PBEsol run on HfZrNbN3 (Imm2, #44), in the unit cell of HfTiNbN3 finished: mean NN distance = 2.165 angstrom, mean bond length between the Zr site and its 6 nearest neighbours = 2.202 angstrom
PBEsol run on GeSi3 (Pmm2, #25), pressure: 4 GPa (remark: doubtful: the gap is so narrow that the bands may be inverted) finished: harmonic average of the effective mass of holes over crystal directions = 0.191 m_0
PBEsol run on InGa2AlAs4 (Pm, #6) finished: harmonic average of the effective mass of holes over crystal directions = 0.085 m_0
PBEsol run on YIn2 (P4/nmm, #129) finished: density = 6.955 g/cm3, mean NN distance = 3.060 angstrom, lattice parameter a = 4.415 angstrom, unit cell dimension c = 7.804 angstrom, average distance from the In site to its first coordination shell = 3.223 angstrom
MS2 run on Si6Ge5Sn (P3m1, #156) (remark: doubtful: it includes the strain energy of another functional's geometry) finished: ΔHf = 0.07 eV per atom
PBEsol run on TaVMoO8 (Cm, #8) finished: conduction-band effective mass = 1.12 m_0
PBE+U run on Na4Li2MnO4 (P4_2/nmc, #137) finished: max. atomic spin moment ms = 4.540 μB
HSE06 run on CrMoCN (P3m1) finished: max. atomic spin moment ms = 1.498 μB
revPBE run on Zr2Nb3N5 (R-3m, #166), pressure: 4.5 GPa (remark: doubtful) finished: N(E) within ~0.2 eV of EF = 0.457 states/eV per atom
SevenNet-0 (machine-learned potential) run on TaNbCo4 (P-6m2, #187), under biaxial strain of -2.4% in the (0001) plane finished: volume per atom = 12.5 Å³/atom
r2SCAN run on NaCl-type scandium monocarbide (remark: without LO-TO splitting) finished: ω_max(Γ) = 432 1/cm
PBEsol run on Pb2NbTaO6 (P4/mmm) finished: ΔHf = -2.13 eV per atom
PBE+D3(BJ) run on AgScOSe (Pmm2, #25) finished: volume per atom = 25.9 Å³/atom
rigid-ion Morse (force field) run on Mg3ZnO4 (R-3m, #166) finished: Voigt–Reuss–Hill shear modulus = 103.6 GPa, VRH Young's modulus = 259.2 GPa, energy difference ΔE with respect to the P3m1 phase = -128.7 meV per atom, Poisson's ratio νH in the Hill approximation = 0.251, polycrystalline P-wave velocity = 8.355 km/s, isotropic aggregate VS = 4.818 km/s
r2SCAN run on HfTiVN3 (P-3m1, #164), 33% unlike-species pairs, P-3m1 ordering finished: density = 8.881 g/cm3, mean NN distance = 2.136 angstrom, lattice parameter a = 3.066 angstrom, unit cell dimension c = 14.67 angstrom
PBE run on L10 iron palladium, ferromagnetic (100) sheets with alternating magnetization finished: magnetic moment per atom = 0.00 Bohr magnetons per atom; vs lab value: Fe0.5Pd0.5 (alloy, Fm-3m): saturation moment per atom = 1.586 μB
MACE-MPA-0 (machine-learned potential) run on In2GaAlO6 (R3, #146), under biaxial strain of +0.8% in the (0001) plane finished: total energy per atom referenced to zero strain = 1.655 meV per atom, half-trace of the in-plane stress tensor (compression negative) = 2.935 GPa
Tersoff (force field) run on SiGe (Cm), -1.5% uniaxial strain along [100] finished: total energy per atom referenced to zero strain = 1.811 meV per atom, uniaxial stress (+ tensile, − compressive) = -1.636 GPa
MACE-MPA-0 (machine-learned potential) run on AgMgAsS3 (Cc, #9) (remark: without LO-TO splitting) finished: ω_max(Γ) = 360 1/cm
PBEsol run on BeSeO4 (I-4) finished: bulk elastic modulus = 30 GPa
PET-OMat-S (machine-learned potential) run on Y2ScInN4 (R3m, #160) finished: Voigt–Reuss–Hill shear modulus = 94.06 GPa, VRH Young's modulus = 236.4 GPa, elastic constant C11 = 311.7 GPa, elastic constant C12 = 99.64 GPa, elastic constant C13 = 81.47 GPa, elastic constant C33 = 309.1 GPa
PBE run on CsGeI2Br (Pmmm, #47), +2% [100] uniaxial strain (remark: doubtful) finished: conduction-band effective mass = 0.21 m_0
GFN1-xTB (tight binding) run on InGa4AlN6 (Cm, #8) finished: lowest q = 0 optical phonon frequency ν_opt (minus sign if imaginary) = 69.47 1/cm
MACE-MPA-0 (machine-learned potential) run on Ti4InAlO2 (P-6m2, #187) finished: Voigt–Reuss–Hill shear modulus = 69.91 GPa, VRH Young's modulus = 182.4 GPa, elastic constant C11 = 218.1 GPa, elastic constant C12 = 97.04 GPa, elastic constant C13 = 130.6 GPa, elastic constant C33 = 269.9 GPa